Computed values

1. Mg3N2 (No. 194): PBEsol a 3.460 Å, unit cell dimension c 12.12 Å, density ρ 2.667 g/cc, average distance from each atom to its closest neighbor 2.069 Å; vs measured: Mg3N2 (Ia-3): density = 2.71 g/cm³ (specific gravity)
2. In5AlP2As4 (P4mm), -1% uniaxial strain along [110]: PBEsol a 3.898 Å, unit cell dimension c 16.69 Å, density ρ 6.305 g/cc, average distance from each atom to its closest neighbor 2.680 Å, minimum first-shell distance around Al 2.547 Å, distance from aluminum to the furthest atom in its first coordination sphere 2.773 Å
3. C9H7N3OS (No. 2): HSE06+D3 a 6.627 Å, unit-cell parameter b 8.073 Å, unit cell dimension c 9.290 Å, density ρ 1.518 g/cc, average distance from each atom to its closest neighbor 1.178 Å; vs measured: a = 6.677, b = 8.191, c = 9.319 Å (single crystal, 298 K, single-crystal X-ray diffraction, on the paper's own axes)
4. PbMn4Se2Te3 (I-4m2): r2SCAN a 4.445 Å, unit cell dimension c 32.34 Å, density ρ 5.030 g/cc, average distance from each atom to its closest neighbor 2.690 Å
5. NbMoIr2Co4 (Cmmm): PBEsol a 7.286 Å, unit-cell parameter b 7.406 Å, unit cell dimension c 3.700 Å, density ρ 13.46 g/cc, average distance from each atom to its closest neighbor 2.577 Å
6. Ga6As3P2Sb (Cm), +1% uniaxial strain along [001]: r2SCAN a 6.952 Å, unit-cell parameter b 12.00 Å, unit cell dimension c 7.076 Å, density ρ 4.937 g/cc, average distance from each atom to its closest neighbor 2.426 Å, minimum first-shell distance around As 2.359 Å
7. CaZnSi (P63/mmc), -0.75% biaxial strain in the (0001) plane: r2SCAN a 4.166 Å, unit cell dimension c 8.348 Å, density ρ 3.535 g/cc, average distance from each atom to its closest neighbor 2.665 Å, minimum first-shell distance around Zn 2.405 Å, distance from zinc to the furthest atom in its first coordination sphere 2.405 Å
8. CuAgBa2Te2F2 (No. 115): HSE06 a 4.494 Å, unit cell dimension c 9.626 Å, density ρ 6.314 g/cc, average distance from each atom to its closest neighbor 2.738 Å
9. FeLi6O4 (No. 1): PBE+U a 5.274 Å, unit-cell parameter b 6.787 Å, unit cell dimension c 6.818 Å
10. Pt2RhFe5 (No. 139), under biaxial strain of -1% in the (001) plane: PBEsol a 5.214 Å, unit cell dimension c 7.397 Å, density ρ 12.76 g/cc, average distance from each atom to its closest neighbor 2.607 Å, minimum first-shell distance around Fe 2.607 Å, distance from iron to the furthest atom in its first coordination sphere 2.611 Å
11. SnSi3O8 (No. 5), under biaxial strain of +3% in the (001) plane: PBEsol a 7.436 Å, density ρ 2.760 g/cc, average distance from each atom to its closest neighbor 1.650 Å, distance from oxygen to the furthest atom in its first coordination sphere 1.635 Å
12. Al2Mn6ScGe4 (No. 187), spin-unpolarized: PBEsol a 4.882 Å, unit cell dimension c 8.216 Å, density ρ 7.042 g/cc, average distance from each atom to its closest neighbor 2.502 Å
13. Cu2MgSiS4 (No. 31): HSE06 a 7.563 Å, unit-cell parameter b 6.466 Å, unit cell dimension c 6.195 Å, density ρ 3.373 g/cc, average distance from each atom to its closest neighbor 2.216 Å, minimum first-shell distance around Mg 2.431 Å; vs measured: a = 7.563, b = 6.448, c = 6.179 Å (single crystal, single-crystal X-ray diffraction, on the paper's own axes), density = 3.392 g/cm³ (orthorhombic, from X-ray cell)
14. TlMgO6Br (No. 149): r2SCAN a 5.071 Å, unit cell dimension c 4.667 Å
15. Al8Rh5Ir (No. 10): r2SCAN a 7.150 Å, unit-cell parameter b 4.192 Å, unit cell dimension c 7.265 Å, density ρ 7.479 g/cc, average distance from each atom to its closest neighbor 2.512 Å, lattice parameter β (conventional cell) 109.8 deg
16. Sr3Hg2P4 (C2/m), +1% biaxial strain in the (010) plane: r2SCAN a 16.34 Å, unit-cell parameter b 4.365 Å, unit cell dimension c 6.885 Å, density ρ 5.762 g/cc, average distance from each atom to its closest neighbor 2.706 Å, minimum first-shell distance around P 2.234 Å